According to r²SCAN, molybdenum diphosphide (space group C2/m) (under an applied pressure of 9 GPa) has a cell parameter a of 8.368 Å, a lattice parameter b of 3.109 Å, a length of lattice vector c of 7.405 Å, a theoretical density of 6.244 g cm⁻³, an average distance from each atom to its closest neighbor of 2.359 Å and a minimum first-shell coordination distance d_min of P of 2.163 Å. Experiment gives MoP2 (C2/m) c = 7.472 Å (X-ray diffraction, on the paper's own axes).
According to r²SCAN, MgV2O6 (space group C2/m) has a cell parameter a of 9.755 Å, a lattice parameter b of 3.445 Å, a length of lattice vector c of 7.016 Å, a theoretical density of 3.161 g cm⁻³, an average distance from each atom to its closest neighbor of 1.732 Å and a ∠(a, c) of the conventional cell of 98.07 degrees. Experimentally, it has a = 9.296, b = 3.5, c = 6.741 Å (monoclinic brannerite-type, powder XRD, on the paper's own axes).